Computed values

When KH in Fm-3m is calculated with PBEsol, the calculated direct band gap is 3.248 eV. When ScAsSe2Te in R3m is calculated with PBE+D3(BJ) (remark: doubtful: the gap is so narrow that the bands may be crossed or inverted), the calculated direct band gap is 0.609 eV. When WMoTe4 in Pmma (+0.5% uniaxial strain along [001]) is calculated with LDA, the calculated direct band gap is 0.830 eV. When GeBi3SbSe7 in P3m1 is calculated with PBE, the calculated direct band gap is 0.220 eV. Experimentally, ZnTe (F-43m) has a band gap of 2.39 eV (2 K). When ZnTe in P63mc is calculated with LDA+U, the calculated direct band gap is 1.250 eV. Experimentally, LiNbO3 (R3c) has a smallest direct gap of 3.8 eV (single crystal, optical absorption). When paraelectric LiNbO3 in R-3c is calculated with HSE06@PBE, the calculated direct band gap is 4.609 eV. We ran HSE06@PBE on ordered Sn0.75Ge0.25O2 in P2 and found that its calculated direct band gap is 3.041 eV. We ran HSE06@PBE on MgSnO3 in Pnma and found that its calculated direct band gap is 3.867 eV.